Experimentally, SiPd (Pnma) has a volume of 14.65 Å³/atom (diffraction). We ran r2SCAN meta-GGA on SiPd in F$\bar{4}$3m and found that its volume is 19.8 Å³/atom.

We ran PET-OMAD-S (machine-learned potential) on Hg$_{3}$Zn$_{3}$S$_{5}$Te in P3m1 and found that its volume is 23.5 Å³/atom.